Calculated properties

Sn4BaSbSe4 (space group R-3m) by PBE -> density 5.81 g/cm^3, energy above the convex hull of competing phases 75 meV/atom, cohesive energy 3.38 eV per atom, DOS at the Fermi level 0.46 per eV per atom
cubic CsGeI3 (space group Pm-3m), temperature: 300 by PET-MAD, anharmonic (SCPH), at 300 K (on a structure that the potential relaxed and DFT didn't) -> volume at 300 K from SCPH with a machine-learned potential 44.09 A^3/atom; vs lab value: CsGeI3 (R3m): volume = 42.79 Å³/atom (293 K, diffraction)
KCs2AsCl6 (space group Fm-3m) by r2SCAN+rVV10 -> formation energy per atom -1.78 eV per atom
BaCdO2 (space group Pnma) by r2SCAN -> high-frequency dielectric constant 4.65, min ω_opt(Γ) 51 cm-1, highest zone-centre vibrational frequency including the LO shift 484 cm-1
LiH2SI (space group Pmma) by HSE06 -> computed E_g 4.73 eV
TaScO4 (space group I41md) by PBEsol (remark: without LO-TO splitting) -> top zone-centre optical mode 831 cm-1
Na(NH3)I (space group Cc) by rev-vdW-DF2 -> volume 20.4 A^3/atom
AgReZr2 (space group P4/mmm) by r2SCAN -> total magnetic moment per atom 0.00 μB/atom
ScTm3Te6 (space group C2/m) by r2SCAN -> static dielectric constant 19.2
Zr3K4Se14 (space group C2/c) by HSE06 -> computed E_g 2.23 eV
GaTeI (space group Pnnm) by derived from a calculation of effective masses (r2SCAN on HSE06+D3's structure, without spin-orbit coupling) -> average in-plane electron effective mass (r2SCAN) 0.33 m₀
1T-Lu2CCl2 (space group P-3m1) by HSE06 -> computed E_g 1.67 eV